Calculated properties

Cu2SnZnO4 (P2/m, #10), at 16 GPa
functional: DFT (r2SCAN)
mean atomic volume: 11 Å^3/atom

Sc4PtNi2Al (R-3m, #166), -1% biaxial strain in the (0001) plane
functional: hybrid DFT (HSE06)
calculated bandgap: 0.0 eV

IrPtNi2Al4 (R-3m, #166)
functional: rSCAN
remark: doubtful: it includes the strain energy of another functional's geometry
formation energy from the elements: -0.9 eV/atom

TlCrF6 (R-3, #148), +1.5% biaxial strain in the (0001) plane, other dimensions held
functional: DFT (PBEsol)
max. atomic spin moment m_s: 2.707 μ_B
magneto-crystalline anisotropy energy per atom (positive values indicate an easy axis): -0.004 meV atom⁻¹
volumetric magnetocrystalline anisotropy K_mc (positive for easy axis, negative for easy plane): -0.042 MJ/m³
element-resolved orbital moment for the most magnetic element: -0.045 μ_B
energy relative to the unstrained structure: -0.147 meV atom⁻¹
average in-plane stress (tensile positive): 0.722 GPa

Pd3Si4 (C2/m, #12)
functional: DFT (r2SCAN)
mean atomic volume: 16 Å^3/atom

ZrTi3Co2Ni2Ge4 (Pm, #6), at 4.5 GPa
functional: hybrid DFT (HSE06)
density of electronic states g(E) within roughly 0.4 eV on either side of the Fermi level: 0.438 states/eV per atom

Cd3Hg2Se2Te3 (Cm, #8), +1.6% biaxial strain in the (001) plane
functional: DFT (r2SCAN)
mean atomic volume: 33 Å^3/atom

AlGaWO6 (P-31c, #163)
functional: DFT (r2SCAN)
ρ_calc: 7.014 g/cc
mean distance to the closest neighbouring atom: 1.934 Å
length of lattice vector a: 4.897 Å
length of lattice vector c: 8.584 Å
mean Al-site bond distance (CN = 6): 1.942 Å

ordered Sn1.25Ge0.75Pb (P3m1, #156)
functional: MACE-MPA-0 (machine-learned potential)
remark: without LO-TO splitting
highest optical phonon frequency at Γ: 188 cm-1

MgCdSi2As4 (Aem2)
functional: PET-MAD-S 1.6 (machine-learned potential)
polycrystalline shear modulus in the Voigt-Reuss-Hill approximation: 28.53 GPa
E_Hill: 73.56 GPa
highest Γ-point phonon frequency of the simulation cell: 404.3 cm-1
energy difference ΔE with respect to the I-4 ordered configuration: 43.27 meV atom⁻¹
Poisson's ratio (Voigt–Reuss–Hill average): 0.289
aggregate compressional wave velocity V_P: 4.745 km s⁻¹

SrMnSn (P4/nmm, #129)
functional: AM05
net magnetization: 0.0 μB per atom

C6H3I2NSe3 (P-1, #2)
functional: SevenNet-l3i5 (machine-learned potential)
remark: doubtful: it includes the strain energy of another functional's geometry
formation energy from the elements: 0.2 eV/atom

Mn2IrCo2PdGa2 (P-4m2, #115)
functional: PBEsol+DMFT
largest screened d-shell local moment in the paramagnetic phase: 3.675 μ_B
largest unscreened (instantaneous) d-shell local moment: 3.816 μ_B

MgScZr (I4mm, #107)
functional: HSEsol
calculated bandgap: 0.0 eV

AlB2-type chromium diboride (P6/mmm, #191)
functional: DFT (PBEsol)
net magnetization: 0.2 μB per atom

Ca3TaTi2O9 (P-3m1)
functional: DFT (r2SCAN)
formation energy from the elements: -3.3 eV/atom

alpha-MoB2 (P6/mmm), -3% biaxial strain in the (11-20) plane
functional: r2SCAN-L
density of electronic states g(E) within roughly 0.2 eV on either side of the Fermi level: 0.478 states/eV per atom
Fermi velocity averaged over the Fermi surface: 6.578 10⁵ m/s
energy relative to the unstrained structure: 33.51 meV atom⁻¹
average in-plane stress (tensile positive): -20.50 GPa

Mn3Ge (Pm-3n)
functional: PBEsol+SOC
calculated bandgap: 0.0 eV
measured: Mn3Ge (phase not stated): band gap = 0 eV (a metal, no gap)

GaBiTe (Pnma)
functional: PET-OMat-S (machine-learned potential)
remark: doubtful: it relaxed to a cell whose proportions differ from the given one's by over 8%
bulk modulus K: 18 GPa

L12 AuCu3 (Pm-3m)
functional: EAM (force field)
polycrystalline shear modulus in the Voigt-Reuss-Hill approximation: 24.35 GPa
E_Hill: 67.80 GPa
c11: 116.3 GPa
c12: 98.69 GPa
c44: 46.64 GPa
Poisson's ratio (Voigt–Reuss–Hill average): 0.392
measured: C11 = 187 GPa (L1_2, single crystal, 298 K), C12 = 138.3 GPa (fcc, single crystal, ordered), C44 = 66.3 GPa (single crystal); AuCu3 (fcc, Fm-3m): Young's modulus = 114.74 GPa (polycrystal)

8H-zinc(II) sulfide, started as P63mc
functional: evGW@r2SCAN
calculated smallest direct gap: 3.859 eV
measured: band gap = 3.83 eV (8H)

CN2OTe2 (P212121, #19)
functional: rev-vdW-DF2
calculated bandgap: 0.4 eV

gallium sesquisulfide (Ga2S3) (I41md, #109), +2% uniaxial strain along [001], other dimensions held
functional: PBEsol+D3
m_h* (harmonic average over directions): 0.684 m₀

TiMnSb (P4/nmm)
functional: DFT (PBEsol)
lowest optical-branch frequency at the BZ center (negative for an imaginary mode): 101.2 cm-1

Ruddlesden-Popper barium orthostannate (I4/mmm, #139)
functional: hybrid DFT (HSE06)
mean atomic volume: 16 Å^3/atom
measured: volume = 16.17 Å³/atom (diffraction)

monoclinic Pt3Si, +1.5% biaxial strain in the (001) plane
functional: DFT (r2SCAN)
mean atomic volume: 15 Å^3/atom

In2B2Al3Sb7 (R3m, #160)
functional: HSE03
calculated bandgap: 0.0 eV

HfFe6Ir (P4/mmm, #123), on the lattice of VFe6Ir
functional: DFT (PBEsol)
mean distance to the closest neighbouring atom: 2.463 Å
mean Hf-site bond distance (CN = 8): 2.496 Å

CuAgC4N6 (Amm2, #38), +1% biaxial strain in the (001) plane
functional: DFT (r2SCAN)
average electron effective mass: 0.41 m₀

Hf2FeCo (P4/mmm, #123)
functional: rMS-RPBEl
net magnetization: 0.3 μB per atom

NaLaAg2Cl6 (R3, #146), at 6 GPa
functional: DFT (PBEsol)
remark: doubtful: it relaxed to a cell whose proportions differ from the given one's by over 8%
m_h* (harmonic average over directions): 1.043 m₀

SnPtS4 (P3m1, #156), -3% biaxial strain in the (0001) plane, other dimensions held
functional: GW (G0W0 from PBEsol)
calculated bandgap: 1.3 eV